Computed values

MgRuSb [P4/nmm, #129] by DFT (r2SCAN) → calculated bandgap 0.00 eV
TlLaTiO4 [P4/nmm] by hybrid DFT (HSE06) → calculated bandgap 3.57 eV
chalcopyrite magnesium silicon phosphide [I-42d, #122] by hybrid DFT (HSE06) → calculated bandgap 1.96 eV; vs expt.: band gap 2.34 eV (chalcopyrite, UV-vis-NIR transmittance)
BaIn2P2 [P2_1/m, #11] by DD-r2SCANH with spin-orbit coupling → calculated bandgap 1.06 eV